V₂LiO₅ (space group #36) by r²SCAN+U+rVV10 => computed least direct gap 0.72 eV
baddeleyite titania by HSE06 => computed least direct gap 3.93 eV [lab value: TiO2 (anatase, I41/amd): smallest direct gap = 3.5 eV]
lanthanum zinc titanate (La₂ZnTiO₆) (space group #12) by HSE06 => computed least direct gap 4.86 eV, density 6.59 g/cm³, energy above competing phases 36 meV/atom [lab value: La2ZnTiO6 (P21/c): band gap = 3.9 eV (powder, diffuse reflectance)]
AgHgBr3 (space group Cc) by r²SCAN => computed least direct gap 1.79 eV
Li2ZnTiO4 (space group Pc) by r²SCAN => computed least direct gap 4.98 eV
potassium telluride (K₂Te) (space group #225) by HSE06 => computed least direct gap 2.96 eV, density 2.48 g/cm³, energy above competing phases -181 meV/atom [lab value: density = 2.51 g/cm³ (fluorite, X-ray)]
WAgF₈ (space group #6) by r²SCAN+U => computed least direct gap 0.66 eV
K2Na(NO3)3 (space group P31) by r²SCANh => computed least direct gap 4.70 eV, density 2.25 g/cm³, energy above competing phases 16 meV/atom